Computed values

Formula, Symmetry, Case, Theory, Remark, Ionisation energy [eV], observed
BSb, Fmm2, "sheet, 3 layers", LDA, "doubtful: the cells may differ in a second way, such as a distortion that only some of them made, so their differences needn't come from the stated change", 5.07, -
3R-zirconium dichloride, -, "2D sheet, 2L", HSE06@PBE, -, 4.09, -
(110)-oriented InAlN2 surface, "I-42d, no. 122", 8.2-Å-thick slab, BLYP, -, 4.98, -
(100)-oriented TaNbO5 surface, "Pmn2_1, no. 31", 5.8-Å-thick slab, GGA-PBE, -, 6.18, -
geikielite (magnesium titanate), -, "(0001) surface plane, 18.5-Å-thick slab", r²SCAN, -, 6.01, -
(110)-oriented lead chloride surface, "Fm-3m, no. 225", 7.3-Å-thick slab, HSE, -, 7.15, -
(11-20)-oriented RbKH2 surface, "R-3m, no. 166", 6.2-Å-thick slab, PBE+D3(BJ), -, 3.27, -
MgS2, R-3m, "(11-20) surface, 5.9 Å film", r²SCAN, -, 5.00, -
(110)-oriented zinc-blende indium nitride surface, -, 10.7-Å-thick slab, GGA-PBEsol, -, 5.26, -
(100)-oriented tellurium trioxide surface, "Pnma, no. 62", 13.2-Å-thick slab, RPBE+D3, -, 8.82, -
(0001)-oriented InGaO3 surface, "R-3, no. 148", 14.3-Å-thick slab, GGA-PBE, -, 6.10, -
(100)-oriented Ga2AlAs3 surface, "Imm2, no. 44", 6.0-Å-thick slab, r²SCAN, -, 5.39, -
(11-20)-oriented NaBiSe2 surface, "R3m, no. 160", 9.8-Å-thick slab, r2SCAN+D3(BJ), -, 5.40, -
GeBiSbTe4, -, "neutral Te vacancy defect (VTe) (next to 3 Bi and 3 Ge) in a sheet, supercell size: 28 atoms", GGA-PBEsol, doubtful, 4.43, -
KHgSb, P63/mmc, "(11-20) surface, 4.8 Å film", revPBE+D3(BJ), -, 3.40, -
(100)-oriented KC surface, "Immm, no. 71", 11.7-Å-thick slab, PBE+D3, -, 3.83, -
(101)-oriented Ba3In2O6 surface, "I4/mmm, no. 139", 12.3-Å-thick slab, GGA-PBEsol, -, 4.54, -
(11-20)-oriented In3P2As surface, "P3m1, no. 156", 6.3-Å-thick slab, r²SCAN, -, 5.33, -
(100)-oriented hafnium titanate surface, "C2/m, no. 12", 15.1-Å-thick slab, GGA-PBEsol, -, 5.99, -
(11-20)-oriented Ca2NI surface, "R-3m, no. 166", 3.8-Å-thick slab, RPBE, -, 3.17, -
(10-10)-oriented gallium nitride surface, -, 5.6-Å-thick slab, optB88-vdW, -, 5.86, GaN (P63mc): ionisation energy 7.5 eV (p-type; sum of electron affinity and band gap)
(010)-oriented Li2PdO2 surface, "Immm, no. 71", 5.7-Å-thick slab, r²SCAN, -, 4.30, -
(110)-oriented aluminum arsenide surface, -, 8.0-Å-thick slab, HSE, -, 5.86, AlAs (F-43m): ionisation energy 6 eV
α-germanium selenide, -, "2D sheet, 2L", LDA, -, 4.78, "GeSe (orthorhombic (GeS-type, Pnma)): ionisation energy 5.47 eV (photoemission)"
(100)-oriented PbSn4Se5 surface, "I4/mmm, no. 139", 4.2-Å-thick slab, r2SCAN+rVV10, -, 4.92, -
WSSe, P-3m1, "sheet, 1 layer", HSEsol, doubtful, 5.55, -
GeCr2SiSe6, -, 2D sheet, LDA, doubtful, 5.82, -
(11-20)-oriented Cd2SSe surface, "P3m1, no. 156", 6.3-Å-thick slab, LDA, -, 6.07, -
wurtzite ZnSe, P63mc, "(10-10) surface, 13.8 Å film", GGA-PBEsol, -, 5.64, ZnSe (F-43m): ionisation energy 6.82 eV (vacuum-cleaved surface)
(10-10)-oriented wurtzite gallium antimonide surface, "P6_3mc, no. 186", 11.2-Å-thick slab, HSE, -, 4.85, GaSb (F-43m): ionisation energy 4.8 eV (photoemission threshold)
(10-10)-oriented HgZnSe2 surface, "P6_3mc, no. 186", 10.8-Å-thick slab, PBE+D4, -, 5.27, -
(11-20)-oriented InAlAsSb surface, "R3m, no. 160", 4.3-Å-thick slab, revPBE+D3, -, 4.95, -